A neutral vacant As site in RuAsP [Pmn2$_{1}$] (24-atom cell) was studied in PBE, where its theoretical widest band gap in the vicinity of the Fermi level equals 0.231 eV and its theoretical HOMO-LUMO gap equals 0.000 eV. Experimentally, undoped RuAsP (phase not stated) has an optical gap of 0.8 eV (298 K, approximate, sintered powder, diffuse reflectance).
Within PBEsol0, perovskite lanthanum scandate is found to have a theoretical widest band gap in the vicinity of the Fermi level of 6.593 eV and a theoretical HOMO-LUMO gap of 6.593 eV. As measured, LaScO3 (Pnma) has a band gap of 6.0 eV (onset of optical conductivity).
A neutral S vacancy (site 2 of 5) in Mg6S5Se [P3m1] (36-atom cell) was studied in HSE06@PBE, where its theoretical widest band gap in the vicinity of the Fermi level equals 2.617 eV and its theoretical HOMO-LUMO gap equals 2.617 eV.
Ga$_{2}$InP$_{2}$As [P3m1] was studied in PBEsol, where its theoretical widest band gap in the vicinity of the Fermi level equals 0.560 eV and its theoretical HOMO-LUMO gap equals 0.560 eV.
Within PBE, an Al atom occupying a Ge lattice site (site 3 of 5) in SiGe$_{5}$N$_{8}$ [Pm] (1 in 10) (remark: doubtful: the moment doesn't fit the electron count, so bands are partly filled on this k-mesh) is found to have a theoretical widest band gap in the vicinity of the Fermi level of 2.633 eV and a theoretical HOMO-LUMO gap of 0.000 eV.
A neutral Si-on-N antisite (site 2 of 4) in MgZnSi2N4 [P21] (32-atom cell) was studied in HSE06, where its theoretical widest band gap in the vicinity of the Fermi level equals 2.210 eV, its theoretical HOMO-LUMO gap equals 0.983 eV, its total spin moment m$_{s}$ of the cell equals 1 μB and its largest on-site spin moment equals 0.161 μB.
Se replacing Cl (Se_Cl) in a sheet of AlCl₃ (16.7% Se-doped, at an in-plane biaxial strain of +1%) was studied in PBEsol, where its theoretical widest band gap in the vicinity of the Fermi level equals 3.563 eV and its theoretical HOMO-LUMO gap equals 0.561 eV.
Within LDA, a Bi atom occupying a S lattice site in MoSSe [P6$_{3}$mc] (1 in 8) is found to have a theoretical widest band gap in the vicinity of the Fermi level of 0.568 eV and a theoretical HOMO-LUMO gap of 0.000 eV. As measured, MoSSe (Janus 1H monolayer, P3m1) has an optical gap of 1.75 eV (monolayer, 77 K, photoluminescence).
Within HSE06@PBE, neutral interstitial Zr in SnZrBa$_{2}$O$_{6}$ [P4/mmm] (30-atom cell) is found to have a theoretical widest band gap in the vicinity of the Fermi level of 2.251 eV and a theoretical HOMO-LUMO gap of 1.036 eV. As measured, undoped BaZr0.5Sn0.5O3 (alloy, Pm-3m) has a band gap of 4.2 eV (UV-vis diffuse reflectance at room temperature).
SnSSe [P3m1] was studied in HSE06@PBE, where its theoretical widest band gap in the vicinity of the Fermi level equals 1.219 eV and its theoretical HOMO-LUMO gap equals 1.219 eV. As measured, SnSSe (alloy, P-3m1) has a band gap of 1.59 eV (nanostructure, diffuse reflectance).
Within rVV10, a Bi atom occupying a Te lattice site in Sb$_{2}$Se$_{2}$Te [R3m] (25% Bi) is found to have a theoretical widest band gap in the vicinity of the Fermi level of 0.251 eV and a theoretical HOMO-LUMO gap of 0.000 eV.
Within PBE, a neutral O interstitial in Zr2GeSiO8 [I-4] (24-atom cell) is found to have a theoretical widest band gap in the vicinity of the Fermi level of 3.979 eV and a theoretical HOMO-LUMO gap of 3.979 eV.